According to WC, UCoGa5 (P4/mmm) (+1.5% biaxial strain in the (001) plane, other dimensions held) has an average DOS within approximately ±0.2 eV of the Fermi level of 0.677 states/eV per atom.
At the SOGGA level, IrRh3 (Pm-3m) shows a V/N of 13.5 Å³ per atom.
According to HSE06, wurtzite BeO (P63mc) has a me* of 0.58 m_0.
At the SevenNet-0 (machine-learned potential) level, Ir5Co (Cmmm) shows a shear modulus (VRH average) of 68.49 GPa, a Young's modulus (Voigt–Reuss–Hill average) of 191.2 GPa, a Voigt-Reuss-Hill Poisson ratio ν_VRH of 0.396, a speed of sound (longitudinal, polycrystalline) of 4.437 km s⁻¹, a transverse acoustic velocity vT in polycrystalline form of 1.843 km s⁻¹ and a Debye temperature from elastic constants of 257.6 K.
Experiment gives Nd2CuO4 (I4/mmm) at ambient pressure a volume of 13.57 Å³/atom (293 K, diffraction). At the PET-OMat-S (machine-learned potential) level, Nd2CuO4 (I4/mmm) (at 4.5 GPa) shows a V/N of 13.5 Å³ per atom.
According to PET-OMAD-S (machine-learned potential), SrAg6Si2 (P4/mmm) has a ΔEf of -0.17 eV atom⁻¹.
At the SevenNet-l3i5 (machine-learned potential) level, SrPd2In (Pmma) (remark: doubtful: it relaxed to a cell whose proportions differ from the given one's by over 8%) shows a lowest zone-center optical phonon frequency (negative if imaginary) of 42.74 cm-1.
At the PBEsol level, AuCu3-type YSn3 (Pm-3m) (remark: doubtful) shows an average DOS within approximately ±0.2 eV of the Fermi level of 0.485 states/eV per atom.